{"formula": "3C-SiC", "sg": "F-43m, No. 216", "case": "(110) slab, d_slab = 6.2 Å, hydrogen termination", "expt.": "bulk SiC (cubic, F-43m): smallest direct gap = 6.0 eV (300 K)", "xc": "optB88-vdW", "computed minimum direct energy gap [eV]": 2.644}
{"formula": "PtSSe", "sg": "P21/m, No. 11", "xc": "DFT-r2SCAN", "computed minimum direct energy gap [eV]": 0.738}
{"formula": "rhombohedral LaAlO3", "sg": "R-3c", "case": "(11-20) surface, 10.7 Å film", "expt.": "bulk LaAlO3 (R-3c): band gap = 5.6 eV (single crystal, optical measurement)", "xc": "PBE0", "computed minimum direct energy gap [eV]": 5.958}
{"formula": "Zn3S2Se", "sg": "Cc, No. 9", "case": "(010) slab, film thickness 11.4 Å", "xc": "PBE+D3", "computed minimum direct energy gap [eV]": 2.388}
{"formula": "TiSnAs2Te2", "sg": "Imm2, No. 44", "case": "(100) slab, film thickness 3.6 Å", "xc": "DFT-PBE", "computed minimum direct energy gap [eV]": 0.660}
{"formula": "HfO2", "case": "(100) slab, ≈9 Å thick, Hf → Sn substitution at the outermost Hf sites", "xc": "HSE06@PBE", "computed minimum direct energy gap [eV]": 2.205}
{"formula": "nadorite (PbSbO2Cl)", "case": "(100) slab, film thickness 8.5 Å", "xc": "r2SCAN+rVV10", "computed minimum direct energy gap [eV]": 1.624}
{"formula": "In2GaSe3", "sg": "Cm, No. 8", "xc": "PBE+D3(BJ)", "computed minimum direct energy gap [eV]": 0.321}
{"formula": "ordered HgSe0.5Te0.5", "sg": "Pmc21, No. 26", "case": "(110) slab, film thickness 3.9 Å", "xc": "r2SCAN+rVV10", "computed minimum direct energy gap [eV]": 1.135}
{"formula": "MgSiO3", "sg": "C2/m", "expt.": "MgSiO3 (enstatite, Pbca): band gap = 8.8 eV (300 K, normal-incidence specular reflectance)", "xc": "DFT-PBE", "computed minimum direct energy gap [eV]": 4.760}
{"formula": "HfSSe", "sg": "P3m1, No. 156", "case": "2D form, 4-layer stack", "xc": "PBE0@PBE", "computed minimum direct energy gap [eV]": 3.179}
{"formula": "Ga2TeSe", "sg": "P3m1", "expt.": "GaTe0.5Se0.5 (alloy, monoclinic, C2/m): band gap = 1.8 eV (nanostructure, photoluminescence)", "xc": "HSE06@PBE", "computed minimum direct energy gap [eV]": 0.927}
{"formula": "β-Ge3N4", "sg": "P63/m", "case": "(0001) surface, 7.7 Å film", "xc": "HSE06@PBE", "computed minimum direct energy gap [eV]": 2.062}
{"formula": "ordered Ga0.5Al0.5As", "sg": "R3m, No. 160", "case": "(11-20) slab, film thickness 8.0 Å", "xc": "DFT-HSE06", "computed minimum direct energy gap [eV]": 2.206}
{"formula": "BiSbTe3", "sg": "P21/m", "case": "sheet, 2 layers", "xc": "HSEsol", "computed minimum direct energy gap [eV]": 0.729}
{"formula": "InGaS2", "sg": "R3m", "case": "sheet, 1 layer", "xc": "HSE06@PBE", "computed minimum direct energy gap [eV]": 2.957}